First-principles data

Calculations on ScInN2 (space group R-3m) (+1.6% biaxial strain in the (0001) plane) with PET-OMAD-S (machine-learned potential) yield a volume of 12.1 Å³ per atom.

With PBEsol, we obtain for ThSi2-type yttrium disilicide (space group I4₁/amd) (-1.5% uniaxial strain along [100]) a lowest optical phonon at the zone centre (negative if imaginary) of 100.9 cm⁻¹.

Calculations on Sr₄Te₃ (space group R-3m) (at 1.5 GPa) with PET-OMat-S+D3(BJ) (machine-learned potential) yield a volume of 37.7 Å³ per atom.

Calculations on InGa₄AlNP₅ (space group Cm) with r²SCAN0 yield a theoretical band gap of 1.79 eV.

With PET-OMat-S (machine-learned potential), we obtain for ScGa2AlN4 (space group P-42m) (remark: without LO-TO splitting) a highest zone-center phonon frequency of 675 cm⁻¹.

With r2SCAN, we obtain for TaNbV3 (space group Cm) a density of states within about 0.2 eV of the Fermi level of 1.470 states/eV per atom.

Calculations on Ba₂MgH₆ (space group P-3m1) with r2SCAN yield a lowest optical phonon at the zone centre (negative if imaginary) of 97.43 cm⁻¹, a mean electronic relative permittivity of 4.420, a long-wavelength refractive index (mean over directions) of 2.102 and a birefringence (extraordinary less ordinary index) of 0.019.

Calculations on BeCdSn2P4 (space group I-4) with PBEsol yield a volume of 22.1 Å³ per atom.

With r2SCAN, we obtain for ordered Zn₀.₈Cd₀.₂S₀.₆Te₀.₄ (space group P1) a formation energy of -0.76 eV per atom.

Calculations on mercuric selenide (space group P3₂21) (-0.75% uniaxial strain along [1-100]) with PBEsol yield a volume of 25.2 Å³ per atom. Experimentally, unstrained HgSe (F-43m) has a volume of 28.07 Å³/atom (diffraction).

Calculations on LaCuSn (space group P6₃mc) with PBEsol yield a density of states within about 0.2 eV of the Fermi level of 0.215 states/eV per atom, a shear modulus (Hill average) of 39.48 GPa, a Young's modulus (Hill average) of 99.89 GPa, an elastic constant C11 of 144.9 GPa, an elastic constant C12 of 55.77 GPa and an elastic constant C13 of 56.13 GPa.

With PBEsol, we obtain for CuAg₂Al (space group I4/mmm) a bulk modulus of 128 GPa.

Calculations on orthorhombic mercury(II) oxide (+2% biaxial strain in the (001) plane, other dimensions held) with evGW0@r²SCAN yield a theoretical band gap of 2.89 eV. As measured, unstrained HgO (Pnma) has a band gap of 1.9 eV (powder).

With r²SCAN+SOC, we obtain for Hf2Sn (space group I4/mcm) a formation energy of -0.34 eV per atom.

With PBEsol, we obtain for La₂Pt (space group I4/mcm) (on the lattice of La2Ni) a resistivity from phonons at 300 K (in the basal plane) of 112.6 μΩ cm, a resistivity from phonons at 300 K (along c) of 66.67 μΩ cm, an electron-phonon coupling constant λ of 1.069 and an electrons' mean free path at 300 K of 1.737 nm.

Calculations on sinoite (disilicon dinitride oxide) (+1.6% biaxial strain in the (100) plane, other dimensions held) with evGW0@PBEsol yield a theoretical smallest direct gap of 6.995 eV.

Calculations on ordered Ga₀.₈Al₀.₂N (space group R3m) with r2SCAN yield a formation energy of -0.84 eV per atom.

Calculations on BSF (space group Amm2) with r²SCAN+D3(BJ) yield a lowest optical phonon at the zone centre (negative if imaginary) of 94.77 cm⁻¹.

With HSE06, we obtain for TaRu₂Ag (space group I-4m2) a formation energy of 0.15 eV per atom.

With PBEsol, we obtain for In3GaSbAs3 (space group Amm2) (+3.6% biaxial strain in the (100) plane, other dimensions held) (remark: without LO-TO splitting) a highest zone-center phonon frequency of 203 cm⁻¹.

With HSE06, we obtain for ordered Mo₀.₇₅W₀.₂₅O₃ (space group Cm) (at 2 GPa) a theoretical band gap of 2.35 eV.

Calculations on aluminium phosphate (space group Cmmm) with LAK yield a formation energy of -2.57 eV per atom. When AlPO4 (phase not stated) is measured, the formation enthalpy is -1733.8 kJ/mol, or -2.9949 eV/atom (single crystal, 298 K).

With r2SCAN, we obtain for wurtz-stannite MgCu₂SiS₄ (-3.6% biaxial strain in the (010) plane) an energy relative to the unstrained cell of 20.23 meV/atom and a mean in-plane stress, positive in tension of -4.755 GPa.

Calculations on Cs2AgRhCl6 (space group Fm-3m) with r2SCAN (remark: without LO-TO splitting) yield a highest zone-center phonon frequency of 296 cm⁻¹.